compound	space group	case	method	remark	result	observed
Ba2Si	Pnma	(001) facet, 14.9 Å thick	vdW-DF3-opt1	-	ionization energy 2.3 eV	-
Mg3Y4Bi	R-3m	(11-20) facet, 5.3 Å thick	r²SCAN	-	mean NN distance 3.157 Å; separation of the film's two opposite outermost atomic planes 3.590 Å; closest atom–atom distance 3.126 Å	-
Cu2SnS3	Cmc2_1	(100) facet, 11.4 Å thick	AM05	-	ionization energy 4.9 eV	Cu2SnS3 (Cc): ionisation energy 5.18 eV (powder, photoemission yield spectroscopy)
MgZnBi	-	neutral Zn vacancy in a sheet, 24-atom cell	PBEsol	doubtful	workfunction 4.2 eV	-
HfZrIr2Ni2	Pm	-	PET-OMat-S (machine-learned potential)	-	volume 16 Å³/atom	-
Zr3AlC2 MAX phase	P6_3/mmc	mercury on the aluminum site (Hg_{Al}), sublattice concentration 1/6	PBEsol	-	substitutional energy 0.2 eV	-
Cs2CaCd2Te4	C2/m	neutral tellurium vacancy (V_{Te}) (3-fold site), 36-site supercell	DSH	-	theoretical maximum bandgap in the neighbourhood of the Fermi energy 2.470 eV; theoretical E_LUMO − E_HOMO 2.470 eV	-
MgSn2O5	Cmc2_1	neutral oxygen vacancy (V_{O}) (site 3 of 5), 32-atom supercell, elemental reference states	SevenNet-0 (machine-learned potential)	-	defect formation enthalpy ΔHf 4.0 eV	-
TaW2SnS8	-	phosphorus on the sulfur site (P_{S}) (next to 3 W) in a sheet, sublattice concentration 1/32	r²SCAN+SOC	doubtful: it includes the strain energy of another functional's geometry	substitutional energy 1.6 eV	-
TiRhAl5	P4/mmm	iridium on the rhodium site (Ir_{Rh}), sublattice concentration 1/4	r²SCAN+SOC	-	density of states within about 0.4 eV of the Fermi energy 0.369 states/eV per atom	-
Ta5Nb3C8	P4/mmm	neutral C vacancy (site 4 of 4), 32-atom cell	PBEsol	-	density of states within about 0.4 eV of the Fermi energy 0.356 states/eV per atom	-
La4InTe3	I4/mmm	(100) surface, 12.8 Å film	HSE06	-	theoretical band gap 0.0 eV	-
Ti5Cu	Cmmm	Ni substituting for Cu, 1 in 6	PBEsol	-	density of states within about 0.4 eV of the Fermi energy 1.468 states/eV per atom	-
La3NiIn5	P31m	neutral indium vacancy (V_{In}) (9-fold site), 27-site supercell	r²SCAN	-	mean outward displacement of first-shell atoms from the defect site -0.041 Å; largest displacement magnitude among host-lattice atoms 0.097 Å	-
ZrAg4	Immm	-	PBEsol	-	theoretical band gap 0.0 eV	-
Mg3CuS2Te2	C2	-	r²SCAN	doubtful: it includes the strain energy of another functional's geometry	heat of formation -1.0 eV atom⁻¹	-
Sc4PtZn2Ga	R-3m	titanium on the scandium site (Ti_{Sc}) (8-fold site), sublattice concentration 1/16	r²SCAN	-	unit-cell parameter a 4.669 Å; c lattice constant 22.90 Å; ⟨dNN⟩ (dopant site, 8-fold coordination) 2.767 Å; per-atom volume change ΔV/V0 -0.958 %	-
SiGe	P4_122	(001) facet, H-capped slab of thickness 4.2 Å	HSE06	-	ionization energy 6.0 eV	-
RbAgS3	C2/c	(001) facet, 14.0 Å thick	rMS-RPBEl	doubtful: it includes the strain energy of another functional's geometry	surface energy γ 0.0 J/m²	-
NaTl2CrCl6	P-3m1	(11-20) facet, 13.8 Å thick	r²SCAN	-	largest local spin magnetic moment μ_spin 2.817 μB	-
Ba3SiCl2	Immm	Se substituting for Cl, 1 in 10	PBEsol+D3	doubtful: it includes the strain energy of another functional's geometry	substitutional energy 0.5 eV	-
MgSc5CuNi5	Cm	-	HSEsol	-	density of states within about 0.4 eV of the Fermi energy 0.495 states/eV per atom	-
SrMgIn2Al	I-4m2	neutral Sr-on-In antisite, 25-atom cell	PBEsol	-	density of states within about 0.4 eV of the Fermi energy 0.377 states/eV per atom	-
CoSe	-	arsenic on the selenium site (As_{Se}) in a sheet, sublattice concentration 1/18	PBEsol	-	workfunction 4.4 eV	-
Sc8Se6TeS5	P2/m	-	r²SCAN+D3(BJ)	-	heat of formation -2.0 eV atom⁻¹	-
TaS2	R-3m	-	r²SCAN+D3(BJ)	-	volume 20 Å³/atom	TaS2 (Fmm2): volume 35.06 Å³/atom (diffraction)
CrIr3	P6_3/mmc	-	vdW-DF-C09	-	density of states within about 0.2 eV of the Fermi energy 0.782 states/eV per atom; spin polarisation in the vicinity of the Fermi level 30.48 %; largest local spin magnetic moment μ_spin 0.896 μB	-
Ga5P2As2Sb	C2	(100) facet, 13.4 Å thick	r²SCAN	-	surface energy γ 1.1 J/m²	-
orthorhombic AuBiRb₂	Cmcm, #63	K-for-Rb substitution, 1 in 16	r²SCAN	-	unit-cell parameter a 11.17 Å; lattice parameter b 7.992 Å; c lattice constant 7.095 Å; ⟨dNN⟩ (dopant site, 15-fold coordination) 4.104 Å; per-atom volume change ΔV/V0 -0.726 %	-
P2WO8	C2/m	silicon on the phosphorus site (Si_{P}) (site 2 of 2), sublattice concentration 1/8	HSE06	-	theoretical E_LUMO − E_HOMO 2.260 eV; total spin magnetic moment of the cell 1 μB; largest local spin magnetic moment μ_spin 0.458 μB	-
BaLaAu4	I-4m2	Cu substituting for Au (site 1 of 2), 1 in 20	r²SCAN+SOC	doubtful: it includes the strain energy of another functional's geometry	substitutional energy 0.8 eV	-
Ca2SnTe3	Immm	-	PET-OMat-S (machine-learned potential)	without LO-TO splitting	maximum zone-center phonon frequency (no LO-TO splitting) 170 cm-1	-